First-principles data

DFT (LDA) gives Y3CuAg2Al3 in P-62m a calculated electronic band gap of 0.00 eV. LDA (VWN) predicts that ZrTiCu in P4/nmm has a calculated electronic band gap of 0.00 eV. HSE06+D3(BJ) gives C18H12N2S2 in P-1 a calculated electronic band gap of 0.99 eV. DFT-r2SCAN gives Bi4La5As in Immm a calculated electronic band gap of 0.00 eV. As measured, unstrained MgTe (phase not stated) has a band gap of 3.49 eV. DFT-HSE06 gives NiAs-type MgTe in P63/mmc (+4.5% biaxial strain in the (0001) plane, other dimensions held) a calculated electronic band gap of 1.26 eV. LC-ωPBE predicts that CaS2C2O6H6 in R-3 (with the lattice vectors of CaS2C2O6F6) has a calculated electronic band gap of 11.56 eV. HSE06+D3(BJ) gives O in Cmme (remark: doubtful: it relaxed to a cell whose proportions differ from the given one's by over 8%) a calculated electronic band gap of 2.07 eV. DFT-r2SCAN gives CuPdTi4 in Cmmm a calculated electronic band gap of 0.00 eV. In the lab, Zn2MgO3 (alloy, P63mc) shows a band gap of 3.99 eV (film, optical transmission). WC predicts that Zn2MgO3 in P-3m1 has a calculated electronic band gap of 1.53 eV. r2SCANh predicts that Sc4C3 in I-43d (biaxially strained by -1.6% in the (110) plane) has a calculated electronic band gap of 0.96 eV. DFT-r2SCAN predicts that CdAuF5 in P-1 (-1.5% biaxial strain in the (001) plane) has a calculated electronic band gap of 2.52 eV. rVV10 predicts that C10H5ClO3 in P-1 (under an applied pressure of 4 GPa) has a calculated electronic band gap of 1.96 eV. HSE06+D3(BJ) predicts that ZrTe2 in R-3m has a calculated electronic band gap of 0.00 eV. DFT-PBEsol predicts that CsVN2 in Fd-3m (+0.5% uniaxial strain along [110]) has a calculated electronic band gap of 0.55 eV. HSE06@PBE predicts that Tl2SnCl6 in Fm-3m (-1.5% biaxial strain in the (001) plane) has a calculated electronic band gap of 3.32 eV. Experimentally, VLi3O4 (Pmn21) has an optical gap of 3.87 eV (single crystal, UV-visible transmission edge). DFT-HSE06 predicts that VLi3O4 in C2/m has a calculated electronic band gap of 2.19 eV.